Simulation summary

| compound | symmetry | case | theory | remark | bulk modulus B [GPa] | expt. |
|---|---|---|---|---|---|---|
| MnFeNi6 | Fm-3m | - | MEAM (force field) | - | 178 | - |
| SnSi₃ | P3m1, #156 | - | PBEsol | - | 74 | - |
| GeSi₅ | P3m1, #156 | - | PBE | - | 84 | - |
| SnNiAuIn | P3m1, #156 | - | PET-OMat-S (machine-learned potential) | - | 86 | - |
| PbLaLi₂ | Fm3̄m, #225 | - | PBEsol | - | 42 | - |
| Ru₂GeSi | Fm3̄m, #225 | - | SevenNet-l3i5 (machine-learned potential) | - | 248 | - |
| Mo₂WN₃ | P6₃/mmc, #194 | - | PET-OMat-S (machine-learned potential) | - | 349 | - |
| Re₂Si | I4/mmm, #139 | - | PBEsol | - | 341 | - |
| NbLi₃S₄ | P4̄3m, #215 | in the Li₃CrS₄ lattice | PET-OMat-S (machine-learned potential) | - | 16 | - |
| boron phosphide | P6₃/mmc, #194 | - | rev-vdW-DF2 | - | 72 | BP (zinc blende, F-43m): bulk modulus = 173 GPa (elastic measurements) |
| MgHfSi | P63/mmc | - | PBEsol | - | 108 | - |
| B2 RhAl | - | in the MnRh lattice | PET-OMat-S (machine-learned potential) | - | 166 | - |
| GaIn₃TeSe₃ | P3m1, #156 | - | PET-OMat-S+D3(BJ) (machine-learned potential) | - | 29 | - |
| Sn₂CuPt | P3̄m1, #164 | - | PET-OMat-S (machine-learned potential) | - | 98 | - |
| BiBa₄Sb | Cmmm, #65 | - | MACE-MPA-0 (machine-learned potential) | - | 22 | - |
| InAl3O6 | R3 | - | MACE-MPA-0 (machine-learned potential) | - | 202 | - |
| rock-salt scandium nitride | Fm3̄m, #225 | - | PET-MAD-S 1.6 (machine-learned potential) | - | 203 | bulk modulus = 221 GPa (powder, synchrotron XRD in a diamond anvil cell to 53.9 GPa) |
| Cd₆As₃Sb | R3̄m, #166 | - | MACE-MPA-0 (machine-learned potential) | - | 41 | - |
| ZrGe₂SiTe₈ | C2/m, #12 | - | SevenNet-0 (machine-learned potential) | doubtful: it relaxed to a cell whose proportions differ from the given one's by over 8% | 36 | - |
| W₅GeSi₂ | Ima2, #46 | - | PET-MAD-S 1.6 (machine-learned potential) | - | 250 | - |
| InGaSb2 | Cm | P1 order | MACE-MPA-0 (machine-learned potential) | - | 45 | - |
| PtRb₂H₄ | I4/mmm, #139 | in the K₂PtH₄ lattice | MACE-MPA-0 (machine-learned potential) | - | 27 | - |
| cubic Ca₃NAs | - | - | LDA | - | 72 | - |
| WTaCN | P4/mmm, #123 | - | PET-OMat-S (machine-learned potential) | - | 326 | - |